First-principles data

At the HSE level, TiO$_2$-II shows a theoretical band gap of 4.21 eV. As measured, TiO2 (Pbcn) has a band gap of 3.18 eV (powder, nanostructure, valence-loss EELS and UV-VIS diffuse reflectance).
At the r2SCANh level, CdTiO3 (space group R3c) shows a theoretical minimum direct band gap of 3.95 eV, a theoretical E$_g$^SOC of 3.94 eV, a density of 6.17 g/cc and a ΔE vs. competing phases of 30 meV per atom. Experiment gives CdTiO3 (orthorhombic, Pnma) a density of 6.5 g/cm³ (298 K). Experiment gives CdTiO3 (Pnma) a band gap of 2.8 eV (powder, diffuse reflectance).